Computed values

## dicobalt phosphide [Fm-3m, cubic], fixed Rh2P cell
GGA-PBE results
remark: doubtful
density of states within about 0.2 eV of the Fermi level: 0.808 states/eV per atom

## Hf2ZrGeO8 [P2/m, monoclinic], biaxial ε_∥ = -1%, (001) plane
GGA-PBEsol results
mean electron mass: 0.55 m_e

## ordered Hf0.25Zr0.75S2 [Pmm2, orthorhombic]
GGA-PBE results
hole mass (harmonic mean over directions): 0.393 m_e

## tungsten trioxide [Pm-3m, cubic], -1.5% [110] uniaxial strain
GGA-PBEsol results
energy relative to the unstrained cell: 2.323 meV/atom
uniaxial stress, positive in tension: -3.460 GPa

## ordered HgS0.8Se0.2 [I-4m2, tetragonal]
GGA-PBEsol results
bulk modulus: 58 GPa

## MgSb2 [I4/mmm, tetragonal]
LDA results
density of states within about 0.4 eV of the Fermi level: 0.503 states/eV per atom
energy relative to the P21/m structure: 54.05 meV/atom

## corundum-type gallium oxide, -0.75% [1-100] uniaxial strain
GGA-PBEsol results
volume: 9.7 Å³/atom
expt.: unstrained Ga2O3 (C2/m): volume = 10.44 Å³/atom (273 K, diffraction)

## α-berlinite (aluminum phosphate), biaxial ε_∥ = +1%, (0001) plane
GGA-PBE results
volume: 14.0 Å³/atom
expt.: unstrained AlPO4 (P3221): volume = 12.88 Å³/atom (298 K, diffraction)

## gamma-silicon nitride [Fd-3m, cubic], biaxial ε_∥ = -0.5%, (001) plane
LDA results
computed band gap: 3.19 eV
expt.: unstrained Si3N4 (γ, spinel, Fd-3m): band gap = 5.05 eV (direct)

## ordered Ge0.3125Si0.6875 [Pm, monoclinic], biaxial ε_∥ = -2%, (010) plane
GGA-PBE results
energy relative to the unstrained cell: 10.74 meV/atom
mean in-plane stress, positive in tension: -3.869 GPa

## IrCoNiAl3 [P4mm, tetragonal], fixed IrPtNiAl3 cell
GGA-PBEsol results
net moment: 0.06 μB/atom

## ZnSiN2 [R3m], on the lattice of ZnGeN2
MACE-MPA-0 (machine-learned potential) results
lowest optical phonon at the zone centre (negative if imaginary): 165.2 cm⁻¹